Computed values

crystal	symmetry	method	remark	result	expt.
monoclinic Cu1 La2 O6 Ti1	P2_1/c	r2SCAN+U	-	computed least direct gap 0.86 eV	-
orthorhombic nickel dioxide (NiO2)	Cmce	HSE06	-	computed least direct gap 2.59 eV	-
monoclinic niobium oxide dichloride (NbOCl2)	C2	HSE06	-	computed least direct gap 1.99 eV	-
CoSiTe	P21/c	HSE06	-	computed least direct gap 1.29 eV	-
orthorhombic lithium orthovanadate (Li3VO4)	Cmcm	HSE06	-	computed least direct gap 5.70 eV	Li3VO4 (Pmn21): optical gap = 3.87 eV (single crystal, UV-visible transmission edge)
triclinic Hg2 I6 Pt1	P-1	HSE06	-	computed least direct gap 1.34 eV	-
rhombohedral Mg4 N3 Na1	R-3m	r2SCANh	-	computed least direct gap 2.09 eV; density 2.61 g/cm³; energy above competing phases 127 meV/atom	-
rhombohedral Sb1 Te3 Tl3	R3m	HSEsol	-	computed least direct gap 0.68 eV; density 7.60 g/cm³; energy above competing phases 44 meV/atom	-
monoclinic B2 Hf1 O6 Sr1	P2_1/m	HSE06	-	computed least direct gap 5.87 eV	-
tetragonal Ca1 F4 Sr1	I4_1/amd	PBE	-	computed least direct gap 6.91 eV	-
monoclinic K1 Ni1 O2	C2/m	r2SCAN+U	-	computed least direct gap 2.01 eV	-
Tm4MgS7	P63	r2SCAN	4f levels left out	computed least direct gap 2.00 eV	-